Simulation summary

1. Ti5MoFe6 (Immm, no. 71), ε_[100] = +1.2%, uniaxial: SevenNet-0 (machine-learned potential) (remark: doubtful: it relaxed to a cell whose proportions differ from the given one's by over 8%) volume 13 Å³ per atom
2. Y2AgCd (P4/mmm, no. 123), (001) biaxial strain, ε = +1.2%: BLYP volume 26 Å³ per atom
3. Sc2H2FBr3 (P3m1): rev-vdW-DF2 volume 17 Å³ per atom
4. ordered In0.5Ga0.5As (P3m1, no. 156): LDA volume 25 Å³ per atom
5. HfTa3C4 (C2/m): r2SCAN volume 11 Å³ per atom
6. SrPdBr6 (R-3, no. 148), ε_[1-100] = -1%, uniaxial: PET-OMAD-S (machine-learned potential) volume 29 Å³ per atom
7. Pb6S2SeTe3 (C2/m), +1.5% biaxial strain in the (001) plane: WC volume 30 Å³ per atom
8. Sc2S2Te (Immm), +3% biaxial strain in the (001) plane: PET-MAD-S 1.6 (machine-learned potential) volume 26 Å³ per atom
9. L12 Fe3Ge, ε_[001] = -1%, uniaxial: SCAN+rVV10 volume 12 Å³ per atom [experiment: unstrained Fe3Ge (P63/mmc): volume 12.21 Å³/atom (diffraction)]
10. SrPtTeO6 (P312, no. 149): HSE06 volume 14 Å³ per atom
11. Ta5VCo10 (Immm, no. 71), (001) biaxial strain, ε = -1.5%: PET-OMat-S (machine-learned potential) volume 13 Å³ per atom
12. Rb2LiAuH6 (I4/mmm): PBEsol volume 15 Å³ per atom
13. In5Ga2SbN8 (P3m1): r2SCAN volume 15 Å³ per atom
14. Sc2Pd3Ag (P4mm, no. 99), (001) biaxial strain, ε = +2%: r2SCAN volume 18 Å³ per atom
15. TiTaCo5Pt (Pmm2, no. 25): PBEsol volume 12 Å³ per atom
16. Cs2SrS2O8 (R-3m): LDA volume 15 Å³ per atom
17. rock salt lanthanum nitride: MACE-MPA-0 (machine-learned potential) volume 19 Å³ per atom [experiment: volume 18.30 Å³/atom (diffraction)]
18. CaZrO3 (R-3c): MACE-MPA-0 (machine-learned potential) volume 14 Å³ per atom [experiment: CaZrO3 (Pm-3m): volume 12.99 Å³/atom (diffraction)]
19. ScRuZn5 (P4/mmm, no. 123), (001) biaxial strain, ε = -2.4%: MACE-MPA-0 (machine-learned potential) (remark: doubtful: it relaxed to a cell whose proportions differ from the given one's by over 8%) volume 17 Å³ per atom
20. Ag7Cu3 (C2/m, no. 12): PET-OMat-S (machine-learned potential) volume 16 Å³ per atom
21. K3LuH2F4 (C2/m, no. 12): HSE06 volume 19 Å³ per atom
22. V4W3 (I4/mmm): r2SCAN volume 14 Å³ per atom
23. Zn4Hg3Se3Te4 (R3m): Stillinger-Weber (force field) volume 28 Å³ per atom
24. Sc3Cu2Li (P4/mmm, no. 123): HSE06 volume 19 Å³ per atom
25. InGaS3 (P61, no. 169), (0001) biaxial strain, ε = +2%: PET-OMAD-S (machine-learned potential) volume 24 Å³ per atom
26. PdFe5B2 (Immm), no spin: r2SCAN volume 10 Å³ per atom
27. ordered MgTe0.25Se0.25S2.5 (P-1, no. 2), P = 3 GPa: PET-MAD-S 1.6 (machine-learned potential) volume 20 Å³ per atom
28. Nb6Mo5Ti (Immm, no. 71): r2SCAN volume 17 Å³ per atom
29. SiSb (R3m, no. 160): LDA volume 27 Å³ per atom
30. MgBeZn4S6 (Cm, no. 8): PBEsol volume 19 Å³ per atom
31. Mg5Zn3S8 (Pm): r2SCAN volume 21 Å³ per atom
32. ilmenite-type magnesium metagermanate (R-3, no. 148), ε_[1-100] = -0.5%, uniaxial: PBEsol volume 10 Å³ per atom [experiment: unstrained MgGeO3 (R-3): volume 9.67 Å³/atom (diffraction)]